PdNi3Sn2Si2 in Pm by PET-OMAD-S (machine-learned potential) → volume 15.0 Å³ per atom
TaNbO5 in Cm, -2.25% biaxial strain in the (001) plane, other dimensions held by GGA-PBE → theoretical smallest direct gap 3.149 eV
ordered Ba$_{0.5}$Sr$_{0.5}$TiO$_{3}$ in P4/mmm, biaxially strained by +2.4% in the (100) plane by PET-OMAD-S (machine-learned potential) → energy relative to the unstrained cell 14.01 meV/atom, mean in-plane stress, positive in tension 7.377 GPa
MgScGe2 in Amm2, -0.8% biaxial strain in the (001) plane by GGA-PBEsol → theoretical band gap 0.00 eV
S$_{7}$SeSn$_{3}$Ti, 2D sheet by HSE03 → electron affinity 5.87 eV
AgZr$_{2}$ in I4/mmm by PET-OMAD-S (machine-learned potential) → volume 20.5 Å³ per atom [expt.: volume 21.08 Å³/atom (diffraction)]
3C-AlN, biaxially strained by +0.8% in the (001) plane by MEAM (force field) → volume 10.4 Å³ per atom [expt.: unstrained AlN (P63mc): volume 10.43 Å³/atom (diffraction)]
CrPtS4 in P2/m, +1.5% uniaxial strain along [001] by GGA-PBE → net magnetic moment 0.41 μB per atom
PtAgCu4 in Cm by DFT-LDA (remark: doubtful: it includes the strain energy of another functional's geometry) → formation energy 0.04 eV per atom
Fe$_{2}$Mg$_{4}$O$_{7}$ in Cmce by PBE+U → net magnetic moment 0.00 μB per atom
WZ InP by DFT-LDA → theoretical band gap 0.67 eV [expt.: InP (P63mc): band gap 1.42 eV (nanostructure, 300 K, photoluminescence)]
HfPtSSe$_{3}$, 2D sheet, under an in-plane biaxial strain of +2% by GGA-PBEsol (remark: doubtful) → ionization potential 5.57 eV
Mo6PtAl in Pm-3, -1.6% biaxial strain in the (110) plane by GGA-PBEsol → energy relative to the unstrained cell 11.99 meV/atom, mean in-plane stress, positive in tension -7.799 GPa
MoSi$_{6}$W$_{2}$ in C222 by WC → formation energy -0.41 eV per atom
ordered MnZr$_{0.5}$Ti$_{0.5}$O$_{3}$ in R3 by mBJ → theoretical band gap 2.38 eV
CoCu$_{3}$ in Fm$\bar{3}$m by EAM (force field) → volume 12.2 Å³ per atom
Ni$_{3}$Sb$_{4}$Zr$_{3}$ in I$\bar{4}$3d by r²SCAN → volume 18.8 Å³ per atom [expt.: volume 18.60 Å³/atom (295 K, diffraction)]
tetragonal LaOF in P4/nmm by GGA-PBEsol → theoretical smallest direct gap 4.737 eV
CsLuS$_{2}$ in R$\bar{3}$m by GGA-PBEsol → hole mass (harmonic mean over directions) 0.486 m_e
Hg2Zn5S6Te in R3m, +2% biaxial strain in the (0001) plane by GGA-PBEsol → volume 22.6 Å³ per atom
LaCuOSe in P4/nmm, -0.5% biaxial strain in the (110) plane by GGA-PBEsol (remark: without LO-TO splitting) → highest zone-center phonon frequency 444 cm⁻¹
L21 FeRu$_{2}$Sn by GGA-PBEsol → volume 14.5 Å³ per atom [expt.: volume 14.91 Å³/atom (diffraction)]
FeGe$_{2}$LaPd in F222, biaxially strained by -0.8% in the (001) plane by GGA-PBEsol → lattice constant a 5.933 Å, lattice constant b 5.950 Å, lattice constant c 10.26 Å, density 8.187 g/cm³, mean distance to the nearest neighbour 2.608 Å, shortest distance from Ge to its first shell of neighbours 2.451 Å
ordered Li$_{0.75}$Na$_{0.25}$ in Fm$\bar{3}$m by MACE-MPA-0 (machine-learned potential) → volume 24.1 Å³ per atom
As$_{6}$Ga$_{2}$In$_{5}$Sb in R3m by PBE+D3(BJ) → theoretical band gap 0.00 eV
As$_{3}$B$_{2}$Ga in Imm2, biaxially strained by +1% in the (001) plane by GGA-PBE → longest distance from B to its first shell of neighbours 2.163 Å, strain normal to the (001) plane -0.599 %
NaAuRe2O8 in I-4 by SevenNet-l3i5 (machine-learned potential) (remark: without LO-TO splitting) → highest zone-center phonon frequency 932 cm⁻¹
Sn2SSe in Pmn21 by rev-vdW-DF2 → volume 26.0 Å³ per atom
β-tin-type InSb in I$\bar{4}$m2, biaxially strained by -0.8% in the (001) plane by PET-MAD-S 1.6 (machine-learned potential) → volume 27.3 Å³ per atom [expt.: unstrained InSb (F-43m): volume 34.12 Å³/atom (diffraction)]
N$_{4}$NbTi$_{2}$V in Pmmm by AM05 → density of states within about 0.2 eV of the Fermi level 0.561 states/eV per atom
BrCs$_{3}$I$_{2}$ in C2/m, biaxially strained by +3% in the (010) plane by SevenNet-l3i5+D3(BJ) (machine-learned potential) → volume 46.6 Å³ per atom
BiSbSeTe$_{2}$, 2D sheet, under an in-plane biaxial strain of +4% by r²SCAN+D3(BJ) (remark: doubtful) → ionization potential 5.52 eV